{"compound": "B20 NiSi", "space_group": "P213", "system": "-2% biaxial strain in the (001) plane", "method": "r2SCAN", "remark": "without LO-TO splitting", "top zone-centre optical mode [cm-1]": 401, "measured": "NiSi (Pnma): highest zone-centre phonon = 398 cm⁻¹ (film, Raman scattering at room temperature)"}
{"compound": "ScInAl2N4", "space_group": "C2/m", "system": "-0.8% biaxial strain in the (100) plane", "method": "PBEsol", "remark": "without LO-TO splitting", "top zone-centre optical mode [cm-1]": 662}
{"compound": "LaCuTe", "space_group": "#129", "system": "lattice parameters set to LaAuTe values", "method": "r2SCAN", "remark": "without LO-TO splitting", "top zone-centre optical mode [cm-1]": 125}
{"compound": "In₂AlGaS₄", "space_group": "#1", "method": "PET-OMat-S (machine-learned potential)", "remark": "without LO-TO splitting", "top zone-centre optical mode [cm-1]": 450}
{"compound": "NbW₃", "space_group": "#71", "system": "at a pressure of 8 GPa", "method": "HSE06", "remark": "without LO-TO splitting", "top zone-centre optical mode [cm-1]": 282}
{"compound": "CaCdZnTe₂Se", "space_group": "#5", "method": "PBEsol", "remark": "without LO-TO splitting", "top zone-centre optical mode [cm-1]": 235}
{"compound": "ordered TiS₁.₂₅Te₀.₇₅", "space_group": "#156", "method": "r²SCAN+D3(BJ)", "remark": "without LO-TO splitting", "top zone-centre optical mode [cm-1]": 372}
{"compound": "Ni₃In₂Bi", "space_group": "#187", "method": "r2SCAN", "remark": "without LO-TO splitting", "top zone-centre optical mode [cm-1]": 224}
{"compound": "Ca₂Co₃Au", "space_group": "#166", "method": "PBEsol", "remark": "without LO-TO splitting", "top zone-centre optical mode [cm-1]": 242}
{"compound": "CdZn5SSe5", "space_group": "Cm", "method": "PET-OMAD-S (machine-learned potential)", "remark": "without LO-TO splitting", "top zone-centre optical mode [cm-1]": 305}
{"compound": "SrSeO4", "space_group": "I41/a", "system": "-2.25% biaxial strain in the (001) plane, other dimensions held", "method": "PBEsol", "remark": "without LO-TO splitting", "top zone-centre optical mode [cm-1]": 868}
{"compound": "SrPdAl₃", "space_group": "#107", "method": "vdW-DF3-opt1", "remark": "without LO-TO splitting", "top zone-centre optical mode [cm-1]": 310}
{"compound": "Sc₂SnP", "space_group": "#63", "method": "HSE06", "remark": "without LO-TO splitting", "top zone-centre optical mode [cm-1]": 375}
{"compound": "ScTiRh", "space_group": "#189", "method": "PBEsol", "remark": "without LO-TO splitting", "top zone-centre optical mode [cm-1]": 294}
{"compound": "Fe₂Co₂PtNi", "space_group": "#123", "method": "r2SCAN", "remark": "without LO-TO splitting", "top zone-centre optical mode [cm-1]": 278}
{"compound": "Cu2HgSnTe4", "space_group": "I-42m", "method": "MACE-MPA-0 (machine-learned potential)", "remark": "without LO-TO splitting", "top zone-centre optical mode [cm-1]": 166}